We ran TPSS on LaGa$_2$ [I4$_1$/amd] and found that its average DOS within approximately ±0.2 eV of the Fermi level is 0.726 states/eV per atom.
We ran PBEsol on VFe4AlSn2 [R-3m] and found that its ΔE$_f$ is -0.12 eV/atom.
We ran PBEsol on Li$_2$GeTe$_3$ [Imm2] (remark: without LO-TO splitting) and found that its highest optical phonon frequency at Γ is 342 cm-1.
We ran r2SCAN on YRuIr [Imma] (+1.5% biaxial strain in the (001) plane) and found that its V/N is 17.9 Å³ per atom.
When La$_2$PtCu [Amm2] (-1.2% biaxial strain in the (100) plane) is calculated with r2SCAN, the average DOS within approximately ±0.2 eV of the Fermi level is 0.875 states/eV per atom, the Fermi-surface average of v$_F$ is 3.960 10⁵ m/s, the elastic strain energy is 1.598 meV per atom and the mean biaxial stress (tension positive) is -0.841 GPa.
When Ga$_2$AsN [Cm] is calculated with PBEsol, the ΔE$_f$ is -0.27 eV/atom.
We ran HSE06 on Pd$_3$AgCu$_2$ [P4/mmm] and found that its V/N is 14.5 Å³ per atom.
We ran HSE06 on Ba$_2$Au$_3$Si [Pmm2] and found that its lowest zone-centre optic mode frequency (negative when imaginary) is 50.53 cm-1.
We ran PBEsol on Nb2VAu [Ama2] (on the lattice of Nb2VRh) and found that its net spin moment is 0.23 μB per atom.
When SnHg$_4$Se$_4$Te [R3m] is calculated with r2SCAN (remark: doubtful), the average DOS within approximately ±0.2 eV of the Fermi level is 0.237 states/eV per atom.
When RbTaSCl$_4$ [C2] (+2% biaxial strain in the (010) plane) is calculated with r2SCAN, the V/N is 29.7 Å³ per atom.
We ran r2SCAN on Rh$_3$Sn [Pm$\bar{3}$m] and found that its theoretical density is 11.75 g/cm^3, its nearest-neighbor distance averaged over all atoms is 2.774 Å, its unit cell dimension a is 3.923 Å and its minimum distance from Rh to any other atom is 2.774 Å.
We ran vdW-DF2 on CoPd8 [I4/mmm] and found that its computed E$_g$ is 0.00 eV.
When Ba2TiSnO6 [Fm-3m] is calculated with r2SCAN, the lowest zone-centre optic mode frequency (negative when imaginary) is 126.4 cm-1, the Tr(κ$_L$)/3 at 300 K is 8.305 W/m-K and the direction-averaged lattice contribution to the thermal conductivity at 300 K with every element isotopically pure is 8.376 W/m-K.
We ran PET-OMAD-S (machine-learned potential) on La$_2$SrSnO$_6$ [R$\bar{3}$] (remark: without LO-TO splitting) and found that its highest optical phonon frequency at Γ is 568 cm-1.
When Cu$_2$O [Pn$\bar{3}$m] (-1.5% biaxial strain in the (111) plane) is calculated with r2SCAN (remark: without LO-TO splitting), the highest optical phonon frequency at Γ is 665 cm-1. In experiments on unstrained Cu2O (cuprite, Pn-3m), the highest zone-centre phonon is 605 cm⁻¹ (single crystal, infrared reflectance with Kramers-Kronig transformation).